According to vdW-DF-cx, trigonal MoSn<sub>4</sub>S<sub>10</sub> in P-3m1, No. 164 (under 2 GPa) (remark: doubtful: the average over energy may be far from the value at the Fermi level itself, and can even change the other way) has a density of states within about 0.4 eV of the Fermi energy of 0.195 states/eV per atom. At the PET-MAD-S 1.6 (machine-learned potential) level, orthorhombic SrPbGeO<sub>4</sub> in P2<sub>1</sub>2<sub>1</sub>2<sub>1</sub>, No. 19 (+0.75% biaxial strain parallel to (010)) shows a strain energy of 0.785 meV/atom and an average of the two in-plane principal stresses (tension taken as positive) of 1.060 GPa. According to PBEsol, orthorhombic TiNiAl<sub>4</sub> in Amm2, No. 38 has a lattice parameter a of 3.820 Å, a lattice parameter b of 3.922 Å, a c-axis lattice parameter of 11.50 Å, a ρ of 4.134 g/cc, a mean NN distance of 2.579 Å and a shortest bond length from Ti to its first coordination sphere of 2.716 Å. According to PBE, TaNbMoP3 in R3 has a ρλ product along [001] of 13.67 10⁻¹⁶ Ω m². According to SevenNet-0 (machine-learned potential), orthorhombic TaMoIrCo<sub>5</sub> in Amm2, No. 38 (+3% biaxial strain parallel to (001)) has a strain energy of 18.32 meV/atom and an average of the two in-plane principal stresses (tension taken as positive) of 7.476 GPa. At the PBE level, tetragonal LuNbO<sub>4</sub> (lutetium orthoniobate) in P-4m2, No. 115 shows a lowest optical phonon frequency at Γ (imaginary shown as negative) of -183.2 cm-1, a relative permittivity ε<sub>r</sub> (electronic contribution, averaged over directions) of 6.691 and a direction-averaged n(0) of 2.587. According to rev-vdW-DF2, tetragonal SrFBr in P4/nmm, No. 129 (same cell size and shape as SrFCl) has a directional harmonic mean hole mass ⟨1/m<sub>h</sub>*⟩⁻¹ of 1.023 m_0. According to PBE+D3(BJ), monoclinic ordered In<sub>0.4</sub>Ga<sub>0.2</sub>Al<sub>0.4</sub>Sb in Cm, No. 8 has a calculated energy gap of 0.41 eV. At the PBEsol level, a sheet of As2S3 (-2% uniaxial strain in its plane, at right angles to a shortest lattice vector) shows a lowest optical phonon frequency at Γ (imaginary shown as negative) of 32.62 cm-1. At the r²SCAN+D4 level, trigonal Bi<sub>2</sub>Se in P-3m1, No. 164 shows a density of states within about 0.4 eV of the Fermi energy of 0.463 states/eV per atom. According to PBEsol, tetragonal GaSb (gallium(III) antimonide) in I-4m2, No. 119 (remark: without LO-TO splitting) has a highest-frequency Γ mode without LO–TO splitting of 148 cm-1. When GaSb (F-43m) is measured, the highest zone-centre phonon is 226 cm⁻¹ (by Raman scattering, on a bulk sample). According to LDA, PbMgS2 in P-6m2 (on the lattice of PbCdS2) has a density of states within about 0.2 eV of the Fermi energy of 0.230 states/eV per atom. At the LDA level, Zr<sub>2</sub>AlC MAX phase (remark: doubtful: it includes the strain energy of another functional's geometry) shows a formation energy per atom of -0.71 eV atom⁻¹. According to GLLB-SC, rhombohedral GaAlO<sub>3</sub> in R-3, No. 148 has a calculated energy gap of 6.71 eV. In experiments on GaAlO3 (alloy, R-3c), the band gap is 6.45 eV (film, XPS energy-loss onset). At the MACE-MPA-0 (machine-learned potential) level, monoclinic NaYC<sub>2</sub>O<sub>6</sub> in C2, No. 5 shows a bulk modulus B<sub>0</sub> of 52 GPa. According to PBE, hexagonal Co<sub>4</sub>SnP in P-6m2, No. 187 has a formation energy per atom of 0.06 eV atom⁻¹. At the PBE+U level, CaVBO4 in Ccc2 shows a net spin moment of 0.29 μ_B/atom. At the r²SCAN level, monoclinic barium bismuth oxide in C2/m, No. 12 (+1% axial strain in the [010] direction) shows a cell volume per atom of 16.6 Å³/atom. When unstrained BaBiO3 (C2/m) is measured, the volume is 16.42 Å³/atom (diffraction). According to vdW-DF-cx, orthorhombic ordered Hf<sub>0.5</sub>Ti<sub>0.5</sub>Si<sub>2</sub> in Amm2, No. 38 has a calculated energy gap of 0.00 eV. According to PBE, trigonal Au<sub>3</sub>Cu<sub>3</sub>In<sub>2</sub>Sn in P3m1, No. 156 has a ρ of 10.64 g/cc, a mean NN distance of 2.664 Å, a lattice parameter a of 4.432 Å, a c-axis lattice parameter of 10.36 Å and an average nearest-neighbor distance at the 10-coordinate Cu site of 2.842 Å. According to PBE, monoclinic Ce<sub>2</sub>Pt<sub>2</sub>CdPb in Cm, No. 8 (remark: doubtful: the average over energy may be far from the value at the Fermi level itself, and can even change the other way) has a density of states within about 0.2 eV of the Fermi energy of 2.249 states/eV per atom and a spin polarization near the Fermi level of 64.41 %. At the PBEsol level, cubic LiAuAgAl in F-43m, No. 216 shows a cell volume per atom of 15.5 Å³/atom. According to PET-MAD-S 1.6 (machine-learned potential), tetragonal ordered SrTi<sub>0.5</sub>Zr<sub>0.5</sub>O<sub>3</sub> in P4/mmm, No. 123 (under 4 GPa) has a cell volume per atom of 12.8 Å³/atom. According to LDA, Cd2SeTe in P3m1 (-0.5% biaxial strain in the (11-20) plane) has an ε<sub>⊥</sub> (normal to the (11-20) plane) of 0.561 %. According to SevenNet-0 (machine-learned potential), MgCuAl4O8 in F-43m (remark: without LO-TO splitting) has a highest-frequency Γ mode without LO–TO splitting of 718 cm-1. According to PET-MAD-S 1.6 (machine-learned potential), orthorhombic SrI<sub>2</sub> (strontium diiodide) in Pnma, No. 62 (+1.5% axial strain along [100] at fixed cross-section) has a strain energy of 0.839 meV/atom and a uniaxial stress (tension positive) of 0.396 GPa. At the PBEsol level, hexagonal MgZn<sub>2</sub>O<sub>3</sub> in P6<sub>3</sub>mc, No. 186 (under 3 GPa) shows a directional harmonic mean hole mass ⟨1/m<sub>h</sub>*⟩⁻¹ of 0.665 m_0. At the MACE-MPA-0 (machine-learned potential) level, monoclinic ordered Mg<sub>0.2</sub>Cd<sub>0.4</sub>Zn<sub>0.4</sub>O in C2/m, No. 12 shows a cell volume per atom of 11.5 Å³/atom. At the PBEsol level, tetragonal Sr<sub>2</sub>ZrMnO<sub>6</sub> in P4/mmm, No. 123 shows a cell volume per atom of 12.6 Å³/atom. At the PBEsol level, tetragonal ordered TiTa<sub>0.5</sub>Nb<sub>0.5</sub>Ru<sub>2</sub> in P4/mmm, No. 123 (remark: without LO-TO splitting) shows a highest-frequency Γ mode without LO–TO splitting of 250 cm-1. At the PBE level, tetragonal LiAg<sub>2</sub>Al in P4/mmm, No. 123 shows a lattice parameter a of 3.214 Å, a c-axis lattice parameter of 6.198 Å, a ρ of 6.476 g/cc, a mean NN distance of 2.746 Å, a shortest bond length from Li to its first coordination sphere of 2.742 Å and a first-shell Li bond distance (max.) of 2.742 Å. According to rigid-ion Morse (force field), monoclinic ordered Ge<sub>0.25</sub>Si<sub>0.75</sub>O<sub>2</sub> in P2/m, No. 10 (-1.2% axial strain in the [100] direction) has a cell volume per atom of 8.6 Å³/atom.